Simulation summary

We ran r²SCAN+rVV10 on the (001) surface of AgReTe4 (P21/c) and found that its workfunction is 4.67 eV. We ran r2SCAN on the (11-21) surface of YCo3B2 (P6/mmm) and found that its workfunction is 3.87 eV. When the (11-20) surface of Ta5N6 (P63/mcm) is calculated with r2SCAN, the workfunction is 3.84 eV. When the (010) surface of PdPtTlIn (Cmcm) is calculated with PBEsol, the workfunction is 4.22 eV. When the AcIr₂Si₂(013) surface (P2₁/c, no. 14) is calculated with r2SCAN, the workfunction is 4.00 eV. We ran r2SCAN on the (001) surface of Zr3Si (P42/n) and found that its workfunction is 3.78 eV. We ran r2SCAN on the (210) surface of IrOs2O6 (Pbcn) and found that its workfunction is 5.53 eV. When the NdMgSi₂(110) surface (I4₁/amd, no. 141) is calculated with r2SCAN, the workfunction is 3.78 eV. When the (01-18) surface of Ti2Cu2P3 (R-3m) is calculated with r2SCAN, the workfunction is 4.51 eV. We ran r2SCAN on the Sr₃Mg₈Rh₄(110) surface (Fm3̄m, no. 225) and found that its workfunction is 2.85 eV. We ran r2SCAN on the Ni₃Os₂Al₆(123) surface (Immm, no. 71) (without spin polarization) and found that its workfunction is 4.83 eV. When the LaNiGa(101) surface (Pnma, no. 62) (without spin polarization) is calculated with r2SCAN, the workfunction is 2.36 eV. We ran r2SCAN on the PtZn₃(101̄0) surface (P6₃/mmc, no. 194) and found that its workfunction is 4.47 eV. When the ScMo₃(331) surface (Fm3̄m, no. 225) is calculated with r2SCAN, the workfunction is 3.85 eV. When the SrRuSn₂(010) surface (Cmcm, no. 63) is calculated with r2SCAN, the workfunction is 2.50 eV. We ran PBEsol on the W₄GaB₄(001) surface (Immm, no. 71) and found that its workfunction is 4.58 eV. When the (10-1) surface of Sc6GeTe5 (C2/m) is calculated with r2SCAN, the workfunction is 3.44 eV. We ran r2SCAN on the (101) surface of Re2P (Pnma) and found that its workfunction is 4.82 eV. When the (11-20) surface of Zr3WOs3 (R-3) is calculated with r2SCAN, the workfunction is 3.69 eV. When Y2C (R-3m) is measured, the work function is 2.9 eV (polycrystal, photoelectron spectroscopy). We ran r²SCAN+rVV10 on the Y₂C electride(101̄7) surface and found that its workfunction is 2.95 eV. When the (331) surface of Ru2ZnSn (Fm-3m) is calculated with r²SCAN+rVV10, the workfunction is 4.62 eV. We ran r2SCAN on the Mn₂Ga₅(310) surface (P4/mbm, no. 127) and found that its workfunction is 4.36 eV. When the ZrCuGe₂(101) surface (P4/nmm, no. 129) is calculated with r2SCAN, the workfunction is 4.90 eV. We ran r2SCAN on the Ti₅C₄N(310) surface (I4/m, no. 87) and found that its workfunction is 3.99 eV. We ran r2SCAN on the Rb₂BaAu₄(001) surface (Immm, no. 71) and found that its workfunction is 1.62 eV. When the HfAlSi(021) surface (Cmcm, no. 63) is calculated with r2SCAN, the workfunction is 4.21 eV. We ran r2SCAN on the La₂Ru₃Ge₅(010) surface (Ibam, no. 72) and found that its workfunction is 3.78 eV. When the In₂ZrSe₂(011̄2) surface (P3̄m1, no. 164) is calculated with r²SCAN+rVV10, the workfunction is 4.35 eV. When the (211) surface of Y2Ni2O7 (Fd-3m) (no spin) is calculated with r²SCAN+U+rVV10, the workfunction is 5.39 eV. We ran r2SCAN on the CaHf₂N₂(0001) surface (R3̄m, no. 166) and found that its workfunction is 3.39 eV. When the Ac₂IrN₃(001) surface (Immm, no. 71) (alternative slab cut) is calculated with r²SCAN+rVV10, the workfunction is 4.19 eV. When the Mg₂Ru₃Al₂(001) surface (I4/mmm, no. 139) is calculated with r2SCAN, the workfunction is 3.08 eV.